DFT results

| compound | space group | case | functional | result | lab value |
|---|---|---|---|---|---|
| Y3ScBi4O12 | Pm | - | rev-vdW-DF2 | computed smallest direct gap 2.501 eV | - |
| ordered Ga0.5Al0.5Se0.875S0.125 | P3m1 | +1.5% biaxial strain in the (0001) plane | rVV10 | computed smallest direct gap 0.328 eV | - |
| Pb3Zn2S2Te3 | Imm2 | - | BEEF-vdW | computed smallest direct gap 0.713 eV | - |
| rhombohedral LaAlO3 | R-3c | +2.4% shear strain between [1-100] and [11-20] | hybrid DFT (HSE06) | computed smallest direct gap 5.221 eV; energy relative to the unstrained cell 1.933 meV/atom; shear stress 2.710 GPa | unstrained LaAlO3 (R-3c): band gap = 5.6 eV (single crystal, optical measurement) |
| Hg3Zn3Se4Te2 | Cm | -1.6% biaxial strain in the (100) plane | DFT (r2SCAN) | computed smallest direct gap 0.280 eV | - |
| In2Al5P6As | R3m | +0.75% biaxial strain in the (11-20) plane | hybrid DFT (HSE06) | computed smallest direct gap 2.651 eV; energy relative to the unstrained cell 1.288 meV/atom; mean in-plane stress, positive in tension 1.256 GPa | - |
| FrCsAu6Se4 | C2/m | +2.4% biaxial strain in the (010) plane | hybrid DFT (HSE06) | computed smallest direct gap 2.936 eV; energy relative to the unstrained cell 1.458 meV/atom; mean in-plane stress, positive in tension 0.221 GPa | - |
| ordered In0.5Ga0.5S0.5Se0.5 | P3m1 | - | HSE06+D3(BJ) | computed smallest direct gap 1.193 eV | - |
| chalcopyrite CdGeP2 | I-42d | +2.4% biaxial strain in the (110) plane | DD-r2SCANH | computed smallest direct gap 1.392 eV; median energy of the optical transitions 4.309 eV | unstrained CdGeP2 (I-42d): band gap = 1.8 eV |
| B-tantalum pentoxide | C2/c | +0.75% uniaxial strain along [100] | WC | computed smallest direct gap 3.214 eV | unstrained Ta2O5 (Amm2): band gap = 4.0 eV (powder, diffuse reflectance) |
| KClF6 | R-3m | -0.8% biaxial strain in the (11-20) plane | SCAN | computed smallest direct gap 3.629 eV | - |
| LaAu2AlO4 | C2/m | - | hybrid DFT (HSE06) | computed smallest direct gap 2.539 eV | - |
| HfZrSiO6 | I4mm | on the lattice of HfZrTiO6 | hybrid DFT (HSE06) | computed smallest direct gap 2.278 eV | - |
| anticotunnite lithium oxide | - | at 16 GPa | hybrid DFT (HSE06) | computed smallest direct gap 9.113 eV; hole mass (harmonic mean over directions) 1.390 m_e | - |
| Mg7S5Se2 | R-3m | - | TASK | computed smallest direct gap 5.048 eV | - |
| GaAl3As2P2 | Pm | - | DFT (r2SCAN) | computed smallest direct gap 1.787 eV | - |
| ordered Zr0.5Ti0.5O2 | P-42_1m | +2% uniaxial strain along [001] | RS-DDH | computed smallest direct gap 3.942 eV | unstrained Zr0.5Ti0.5O2 (alloy, Pbcn): band gap = 3.65 eV (diffuse reflectance at room temperature) |
| B4P3As | I-42m | -3% uniaxial strain along [001], other dimensions held | DD-RSH-CAM | computed smallest direct gap 1.551 eV | - |
| W2N3Cl3 | Pm | - | rVV10 | computed smallest direct gap 1.116 eV | - |
| germanium carbide (GeC) | P3m1 | at 4 GPa | GW (G₀W₀@r2SCAN) | computed smallest direct gap 4.232 eV | - |
| CsTlCu2Br4 | I222 | - | DFT (r2SCAN) | computed smallest direct gap 2.983 eV | - |
| arsenopyrite-type iridium pernitride | - | -1% uniaxial strain along [010] | DFT (r2SCAN) | computed smallest direct gap 0.990 eV | - |
| PtS2 | P63mc | on the lattice of PbS2 | HSE12s | computed smallest direct gap 1.503 eV; hole mass (harmonic mean over directions) 0.986 m_e | - |
| C14H4Se12 | P2_1 | - | DD-r2SCANH | computed smallest direct gap 2.622 eV | - |